First-principles data

* Mg1 Se4 Te1 Zn4 (#44), (100)-oriented surface, 8.2 Å thick film: r2SCAN+D4 calculated minimum direct band gap 2.131 eV
* F2 O3 Sr4 (#12), (010)-oriented surface, 5.4 Å thick film: HSE calculated minimum direct band gap 2.476 eV
* Ga1 N6 Sc3 Y2 (#12), (100)-oriented surface, 6.9 Å thick film: GGA-PBEsol calculated minimum direct band gap 0.621 eV
* Pb2SeTe (P4/nmm), (101) surface, 8.4 Å film: HSE12 calculated minimum direct band gap 1.338 eV [experimental value: bulk PbSe0.5Te0.5 (alloy, Fm-3m): band gap = 0.3 eV (300 K, optical gap)]
* BeGeN2 (I-42d), (110) surface, 7.4 Å film: r2SCAN+SOC calculated minimum direct band gap 2.235 eV [experimental value: bulk BeGeN2 (Pmc21): band gap = 4.9 eV (powder, diffuse reflectance)]
* K3F2Br (Immm), (100) surface, 10.7 Å film: HSEsol calculated minimum direct band gap 4.614 eV
* As1 Rh1 Zr1 (#216), (110)-oriented surface, 10.7 Å thick film: r²SCAN (remark: doubtful: the gap is so narrow that the bands may be crossed or inverted) calculated minimum direct band gap 0.098 eV
* BaBi2O6 (P-31m), (10-11) surface, 3.7 Å film: HSE calculated minimum direct band gap 2.891 eV [experimental value: bulk BaBi2O6 (P-31m): optical gap = 2.6 eV (diffuse reflectance)]
* Ge1 O4 Zr1 (#141), (110)-oriented surface, 7.1 Å thick film: HSE calculated minimum direct band gap 5.260 eV
* ScPb2BiO6 (P21/c), (010) surface, 11.7 Å film: DFT-LDA calculated minimum direct band gap 1.172 eV
* TaCoCuAl (F-43m): HSE calculated minimum direct band gap 1.228 eV
* Mg2 P4 Si1 Sn1 (#82), (100)-oriented surface, 8.7 Å thick film: N12-SX calculated minimum direct band gap 1.668 eV
* I1 P1 Sr1 Zr1 (#160), (11-20)-oriented surface, 8.1 Å thick film: HSE12 (remark: doubtful) calculated minimum direct band gap 0.422 eV
* Sb6S4Se2Te3 (Cm): GW (G₀W₀@r2SCAN) calculated minimum direct band gap 0.588 eV
* As2 In5 N2 P1 (#44), (100)-oriented surface, 7.8 Å thick film: DFT-LDA calculated minimum direct band gap 0.756 eV
* Cd4HgS5 (Imm2), (100) surface, 8.3 Å film: WC calculated minimum direct band gap 1.635 eV
* Lu1 Na1 Se2 (#166): sX-LDA calculated minimum direct band gap 3.552 eV
* Cd2 H2 O3 (#164), 2D sheet, 2L: HSE06+D3 calculated minimum direct band gap 2.313 eV
* Ba1 F6 Si1 (#225), (110)-oriented surface, 15.1 Å thick film: HSE calculated minimum direct band gap 6.946 eV
* Bi3 Br2 Na1 O4 (#38), (110)-oriented surface, 5.9 Å thick film: HISS calculated minimum direct band gap 3.567 eV
* TeP2O6F2 (P-3), sheet, 1 layer: rev-vdW-DF2 calculated minimum direct band gap 4.032 eV
* RbLiZnO2 (I-4m2), (100) surface, 3.5 Å film: HISS calculated minimum direct band gap 3.884 eV
* orthorhombic V$_2$O$_5$ (#59): HSEsol calculated minimum direct band gap 3.698 eV [experimental value: smallest direct gap = 2.3 eV (powder, diffuse reflectance)]
* Na1 O1 (#64), (110)-oriented surface, 4.3 Å thick film: PBEsol+D3 calculated minimum direct band gap 2.082 eV